First-principles data

BiInSe3 [P21/m], sheet, 2 layers / PBE+D3(BJ) / electron affinity (EA): 5.06 eV
ilmenite CdSnO3 [R-3], (0001) surface, 19.7 Å film / DFT (PBE) / VBM depth below vacuum: 6.14 eV
hexagonal NaAg₂ [P6/mmm], Cu-on-Ag substitution, substitution level 1/18 / DFT (PBEsol) / a: 4.828 Å / c-axis length: 2.797 Å / ⟨dNN⟩ (dopant site, 11-fold coordination): 2.926 Å / ΔV_atom/V_atom: -1.280 %
AgRu [P-6m2], (11-20) surface, 6.7 Å film / DFT (PBE) / computed electronic band gap: 0.00 eV
orthorhombic In₂Al₃P₅ (100) [Imm2], film 8.0 angstroms in thickness / RPBE+D3(BJ) (remark: doubtful: it includes the strain energy of another functional's geometry) / surface formation energy: 1.21 J/m2
delafossite AgRhO₂ [R3̄m], Mn-on-Ag substitution, 25% Mn substitution / r2SCAN0 (remark: doubtful: the moment doesn't fit the electron count, so bands are partly filled on this k-mesh) / computed maximum gap around the Fermi energy: 1.373 eV / computed occupied-unoccupied gap: 0.000 eV / net spin magnetization integrated over the cell: 4.148 μ_B / highest spin moment of any atom: 4.293 μ_B; vs experiment: AgRhO2 (R-3m): optical gap = 1.7 eV (the onset of absorption, at an unstated temperature, by diffuse reflectance, on a powder in KBr)
orthorhombic aluminium tetraoxycarbide [Cmc2₁] / PBE0@PBE / computed maximum gap around the Fermi energy: 5.830 eV / computed occupied-unoccupied gap: 5.830 eV
rhombohedral TaW₂N₃ [R32], ε_biaxial = +2%, strain plane (0001) / r2SCAN meta-GGA / density of states within about 0.4 eV of the Fermi energy: 0.455 states/eV per atom